Within BEEF-vdW, YAlO3 (space group Pnma) (at 9 GPa) is found to have an average volume per atom of 10.0 Å³ per atom. In the lab, YAlO3 (P63/mmc) at ambient pressure shows a volume of 12.34 Å³/atom (diffraction).